Simulation summary

Within r²SCAN, the samarium magnesium hydride SmMg2H7 [P41212, tetragonal] is found to have a volume of 9.0 Å³/atom.
diindium trisulfide [Cm, monoclinic] was studied in r²SCAN+rVV10, where its volume equals 22.8 Å³/atom. When In2S3 (R-3c) is measured, the volume is 21.83 Å³/atom (diffraction).